DD-RSH-CAM predicts that Al<sub>5</sub>C<sub>3</sub>N (space group P6<sub>3</sub>/mmc, #194) has a computed band gap of 2.57 eV. In the lab, Al5C3N (alloy, P63/mmc) shows a band gap of 2.2 eV.
QSGW gives Sr3SbBO3 (space group P63/mmc) a computed band gap of 4.25 eV.
HSE06 hybrid DFT gives thortveitite-type Ge<sub>2</sub>In<sub>2</sub>O<sub>7</sub> (space group C2/m, #12) a computed band gap of 3.82 eV. Measurements on it find a band gap of 4.43 eV.
r2SCAN meta-GGA predicts that defect chalcopyrite CdGa2Te4 (space group I-4) has a computed band gap of 1.57 eV.